Calculated properties

Formula & Symmetry & Case & Functional & Remark & Result & experiment \\
\hline
LiZrIrSn & F$\bar{4}$3m, No. 216 & - & BLYP & without LO-TO splitting & highest optical phonon frequency at Γ 362 cm⁻¹ & - \\
orthorhombic perovskite BaTiO$_3$ & - & - & HSE & - & lattice parameter a 3.941 angstrom; cell parameter along the b axis 5.710 angstrom; lattice parameter c 5.753 angstrom; mass per unit volume 5.983 g/cc; ⟨d$_{NN}$⟩ 2.047 angstrom; minimum first-shell coordination distance d$_{min}$ of Ti 1.832 angstrom & a = 3.99, b = 5.669, c = 5.682 Å (diffraction, on the paper's own axes); BaTiO3 (phase II): density 6.02 g/cm³ (calculated density, as from X-ray cell) \\
Ta2SnS6 & P1 & Cm order & HSE06+D3(BJ) & - & theoretical VBM–CBM gap 0.58 eV & - \\
CoCu$_3$Al$_6$ & P3m1, No. 156 & - & mBEEF & - & mean density of states in a window of roughly ±0.2 eV centred on E$_F$ 0.181 states/eV per atom & - \\
ordered In$_{0.5}$Al$_{0.5}$P$_{0.5}$As$_{0.5}$ & P3m1, No. 156 & uniaxially strained by -3% along [1$\bar{1}$00] & HSE & - & electron effective mass m* 0.36 m0 & - \\
Ga4TiO8 & C2/m & +4.5% shear strain between [001] and [010] & PET-OMat-S (machine-learned potential) & - & strain energy E$_s$ 5.470 meV atom⁻¹; τ 3.331 GPa & - \\
RuO$_4$ & C2/c, No. 15 & biaxially strained by +1% in the (001) plane & DD-r2SCANH & - & theoretical VBM–CBM gap 4.74 eV & - \\
Ta$_3$P$_4$ & Immm, No. 71 & - & GGA-PBEsol & - & volume 15.1 Å3/atom & - \\
ScCu$_2$GeP & I4mm, No. 107 & - & r²SCAN & - & theoretical VBM–CBM gap 0.00 eV & - \\
Be$_3$PbS$_4$ & P$\bar{4}$3m, No. 215 & - & MS-PBEl & - & formation energy from the elements -0.57 eV per atom & - \\
TiRuRhTl & F$\bar{4}$3m, No. 216 & at the lattice parameters of TiRuRhAl & MS2 & - & theoretical VBM–CBM gap 0.00 eV & - \\
HfTa$_2$Pt$_2$S$_{10}$ & C2/m, No. 12 & external pressure of 1.5 GPa & LDA & - & mean density of states in a window of roughly ±0.4 eV centred on E$_F$ 0.297 states/eV per atom & - \\
FeBr3 & R-3 & - & HISS & not the ground state & max. atomic spin moment m$_s$ 4.149 μ_B & ordered moment 4.9 μB (single crystal, for Fe, 4.8 K, single-crystal neutron diffraction) \\
CsTaH$_6$ & R$\bar{3}$, No. 148 & - & r²SCAN & - & volume 27.9 Å3/atom & - \\
CoNiAgAl$_3$ & I4/mmm, No. 139 & I4/mmm ordering, 80% unlike pairs & LDA & - & theoretical VBM–CBM gap 0.00 eV & - \\
Hf2TiPd2Ni2Bi4 & Pm & at 8 GPa & SG4 & - & theoretical VBM–CBM gap 0.00 eV & - \\
C$_2$H$_{12}$F$_6$N$_6$Ti & C2/m, No. 12 & +2.4% equibiaxial strain in (001), other strain components zero & r2SCAN0 & - & theoretical VBM–CBM gap 5.79 eV & - \\
HfTiNbGa & P4mm & - & PET-MAD-S 1.6 (machine-learned potential) & - & formation energy from the elements -0.25 eV per atom & - \\
tetragonal scheelite BiVO4 & I41/a & +1.6% biaxial strain in the (001) plane & DSH & - & theoretical VBM–CBM gap 4.06 eV & - \\
ordered Cd$_{0.75}$Zn$_{0.25}$Se & R3m, No. 160 & - & Stillinger-Weber (force field) & - & second-order elastic constant C$_{44}$ 25.80 GPa; Poisson's ratio (Hill) 0.274; v$_L$ (polycrystal) 4.140 km s⁻¹; transverse sound velocity v$_t$ of the polycrystalline aggregate 2.310 km s⁻¹; Debye temperature from elastic constants 257.4 K & - \\
BiTe & P6$_3$/mmc, No. 194 & - & r2SCAN+D3(BJ) & - & mean density of states in a window of roughly ±0.4 eV centred on E$_F$ 0.610 states/eV per atom & - \\
ordered InP$_{0.6}$Sb$_{0.4}$ & Imm2, No. 44 & - & r²SCAN & - & formation energy from the elements -0.28 eV per atom & - \\
HfNiSi3 & P2/m & - & r²SCAN & - & lattice parameter a 3.876 angstrom; cell parameter along the b axis 3.767 angstrom; lattice parameter c 10.25 angstrom; mass per unit volume 7.266 g/cc; ⟨d$_{NN}$⟩ 2.314 angstrom; conventional unit cell angle β 100.9 degrees & - \\
ordered Sc$_{0.375}$Ga$_{0.125}$Al$_{0.5}$N & Cm, No. 8 & biaxially strained by -1% in the (010) plane & HSE & - & theoretical lowest direct band-gap energy E$_{dir}$ 4.514 eV; strain energy E$_s$ 2.259 meV atom⁻¹; avg. in-plane stress (+ = tension) -2.923 GPa & - \\
Ni3In2Se2 & R-3m & -1% uniaxial strain along [1-100] & GGA-PBEsol & - & mean density of states in a window of roughly ±0.2 eV centred on E$_F$ 0.529 states/eV per atom; strain energy E$_s$ 0.473 meV atom⁻¹; uniaxial tensile stress (negative in compression) -0.881 GPa & - \\
Cd$_6$S$_5$Te & R3, No. 146 & uniaxially strained by -0.5% along [1$\bar{1}$00] & Stillinger-Weber (force field) & - & strain energy E$_s$ 0.204 meV atom⁻¹; uniaxial tensile stress (negative in compression) -0.469 GPa & - \\
LiO$_2$Cl & P4$_2$/ncm, No. 138 & - & SevenNet-l3i5+D3(BJ) (machine-learned potential) & - & second-order elastic constant C$_{44}$ 10.41 GPa; Poisson's ratio (Hill) 0.238 & - \\
ordered ScGa$_{0.5}$Al$_{1.5}$ & R$\bar{3}$m, No. 166 & - & HSE03 & without LO-TO splitting & highest optical phonon frequency at Γ 451 cm⁻¹ & - \\
C$_4$H$_5$ClN$_2$O$_4$ & P2$_1$/c, No. 14 & external pressure of 4.5 GPa & HSE06+D3 & - & lattice parameter a 4.914 angstrom; cell parameter along the b axis 8.257 angstrom; lattice parameter c 14.39 angstrom; mass per unit volume 2.159 g/cc; ⟨d$_{NN}$⟩ 1.194 angstrom; minimum first-shell coordination distance d$_{min}$ of Cl 1.422 angstrom & C4H5ClN2O4 (P21/c): a = 5.276, b = 8.627 Å (294 K, diffraction, on the paper's own axes) \\
Zr$_2$Rh$_4$FeNi & Cmmm, No. 65 & - & r²SCAN & - & formation energy from the elements -0.65 eV per atom & - \\
tetragonal BaWO$_4$ & - & - & HSE06@PBE & - & theoretical lowest direct band-gap energy E$_{dir}$ 6.545 eV & - \\
MgSc$_2$GeO$_6$ & R3, No. 146 & - & MACE-MPA-0 (machine-learned potential) & - & formation energy from the elements -2.95 eV per atom & - \\